[OFR2] Ca2NiZn7 (P-4m2, #115), neutral Zn vacancy (site 1 of 5), 30-site supercell: density of states within about 0.4 eV of the Fermi level = 0.450 states/eV per atom
[r2SCAN] CrV2MoO6 (R3, #146), In at the Mo position, substitution level 1/4 (remark: not the ground state; doubtful): lattice constant a = 5.066 Å, lattice constant c = 13.95 Å, mean distance from the doped site to its 6 nearest neighbours = 2.167 Å, change in volume per atom = 0.594 %
[PET-OMAD-S (machine-learned potential)] Nb8Ir (110) (I4/mmm, #139), thickness t = 13.7 Å: surface energy = 2.44 J/m2
[SevenNet-l3i5 (machine-learned potential)] Ti2Co7 (Fmmm, #69) (remark: without LO-TO splitting): highest zone-center phonon frequency = 376 cm-1
[GW (G₀W₀@r²SCAN)] Ge4SSe3 (P21/m), sheet, 1 layer: calculated band gap = 2.28 eV; vs expt.: GeS0.25Se0.75 (alloy, Pnma): band gap 1.27 eV (nanostructure, diffuse reflectance)
[HISS] TlHClBr (010) (Cm, #8), thickness t = 12.5 Å: calculated band gap = 4.66 eV
[LDA] Y4ScAs5 (100) (I4/m, #87), thickness t = 9.0 Å: work function = 4.27 eV
[OFR2] Sr2CdO3 (Imm2, #44), neutral Cd self-interstitial, 30-atom supercell, elemental reference states (remark: doubtful: it includes the strain energy of another functional's geometry): formation energy = 3.49 eV
[PBEsol+DMFT] Hf3Ti4N7 (R3m, #160): largest lasting moment of a d shell in the paramagnet = 0.106 μB, largest instantaneous moment of a d shell = 1.456 μB
[r²SCAN+D3(BJ)-ATM] Ti6N5 (110) (C2/m, #12), thickness t = 12.8 Å: surface energy = 2.95 J/m2
[HSEsol] Nb6CP2 (110) (C2/m, #12), thickness t = 12.7 Å: calculated band gap = 0.00 eV
[PBEsol] CaMnRuGe2 (100) (I-4m2, #119), thickness t = 4.0 Å: calculated band gap = 0.00 eV